Q: What does DFT-HSE06 give for TiNbC2 in P-6m2?
A: The lowest optical-branch frequency at the BZ center (negative for an imaginary mode) is 289.7 1/cm.

Q: What does mBEEF give for Mo₂V₃ in R3̄m (at 6 GPa)?
A: The average volume per atom is 13.6 Å^3/atom.

Q: What does DFT-PBEsol give for AlLu₂CaO in P4/mmm (on the lattice of CaY2AlO)?
A: The electronic density of states near the Fermi level (within about 0.2 eV) is 0.488 states/eV per atom, the orientationally averaged unscreened plasma frequency is 3.399 eV, the basal-plane Drude plasma energy ħω_p is 3.435 eV, the ħω_p,c is 3.325 eV, the bulk resistivity × MFP, directional mean is 18.86 10⁻¹⁶ Ω m² and the basal-plane ρλ is 17.67 10⁻¹⁶ Ω m².

Task: estimate the DFT-PBEsol result for Ni₂LaGe₂ in I4/mmm.
Answer: electronic density of states near the Fermi level (within about 0.2 eV) 0.831 states/eV per atom

Task: estimate the DFT-HSE06 result for Co₂TbSi₂ in I4/mmm.
Answer: calculated band gap Eg 0.00 eV

Task: estimate the DFT-HSE06 result for AlPO₄ in P2₁ (-2.4% biaxial strain in the (001) plane).
Answer: average volume per atom 15.4 Å^3/atom
Experimentally, unstrained AlPO4 (P3121) has a volume of 12.86 Å³/atom (diffraction).

Q: What does DFT-PBEsol give for ScIn₃O₆ in R3̄?
A: The me* is 0.25 m0.

Q: What does DFT-PBEsol give for ScInN2 in Pmn21?
A: The calculated minimum direct band gap is 1.595 eV.

Task: estimate the rVV10 result for Pt₂HfSe₆ in R3̄.
Answer: formation energy from the elements -0.59 eV atom⁻¹

Q: What does DFT-PBEsol give for AlZn₃Pt₄ in I4/mmm?
A: The lowest optical-branch frequency at the BZ center (negative for an imaginary mode) is 71.02 1/cm.

Task: estimate the DFT-PBEsol result for PbB2ZrSO5 in P1.
Answer: longitudinal wave speed cL in a polycrystal 4.517 km/s, transverse elastic wave velocity in the polycrystal 2.420 km/s and θD^el 335.1 K

Task: estimate the DFT-HSE06 result for Sn₃Si₆C in Imm2 (at 2 GPa).
Answer: electronic density of states near the Fermi level (within about 0.2 eV) 0.090 states/eV per atom

Q: What does DFT (LDA) give for Y₄Ba₃O₉ in R3̄?
A: The me* is 0.45 m0.

Task: estimate the DFT-PBEsol result for Cu₅Co in P4/mmm.
Answer: magnetic moment per atom 0.28 μB per atom

Task: estimate the DFT-HSE06 result for GaAlN2 in P4/mmm (-3% uniaxial strain along [100]).
Answer: calculated band gap Eg 2.45 eV

Task: estimate the DFT-r2SCAN result for Sn₄HfS₃Se₇ in P3m1 (remark: doubtful: it includes the strain energy of another functional's geometry).
Answer: formation energy from the elements -0.67 eV atom⁻¹

Q: What does DFT-HSE06 give for MgTiN2 in R-3m?
A: The calculated band gap Eg is 1.28 eV.

Task: estimate the PET-OMAD-S (machine-learned potential) result for SnMg₃O in Pm3̄m.
Answer: average volume per atom 16.3 Å^3/atom

Task: estimate the DFT-r2SCAN result for Al2PAs in P3m1 (+3% uniaxial strain along [0001], other dimensions held).
Answer: strain energy 10.19 meV atom⁻¹ and σ (uniaxial, tension positive) 4.938 GPa

Q: What does CHGNet 0.3.0+D3(BJ) (machine-learned potential) give for SnZnKRb in P2₁/m (remark: doubtful: it relaxed to a cell whose proportions differ from the given one's by over 8%)?
A: The average volume per atom is 35.0 Å^3/atom.

Task: estimate the r2SCAN+D3(BJ)-ATM result for ZnNb₂ in I4/mcm.
Answer: formation energy from the elements 0.00 eV atom⁻¹

Q: What does B3PW91 give for NbAlO₄ in F4̄3m (on the lattice of AlVO4)?
A: The calculated band gap Eg is 7.33 eV.

Q: What does DFT-r2SCAN give for BiCdCa in I4/mmm?
A: The crystal density is 7.035 g/cm^3, the ⟨dNN⟩ is 3.213 Å, the a is 4.528 Å, the lattice parameter c is 16.65 Å and the avg. NN distance at the Cd site (12 neighbors) is 3.327 Å.

Task: estimate the DFT-PBEsol result for PbFCl-type LaSeF.
Answer: hole conductivity effective mass (directional harmonic mean) 0.455 m0, shear modulus (VRH average) 42.51 GPa, Hill Young's modulus EH 110.4 GPa, elastic modulus C11 145.9 GPa and elastic modulus C12 65.39 GPa